DFT results

With DD-RSH-CAM with spin-orbit coupling, we obtain for MgHg3S4 [P-43m] a calculated band gap of 1.69 eV.

With r2SCAN, we obtain for LiZnC [P-3m1] a calculated band gap of 0.00 eV.

With HSE06, we obtain for lithium digermanate (Li2Ge2O5) [Ccc2] a calculated band gap of 5.36 eV.

Calculations on anatase-type tin dioxide with HSE06 yield a calculated band gap of 3.48 eV. Measurements on SnO2 (P42/mnm) find a band gap of 3.6 eV (300 K, optical).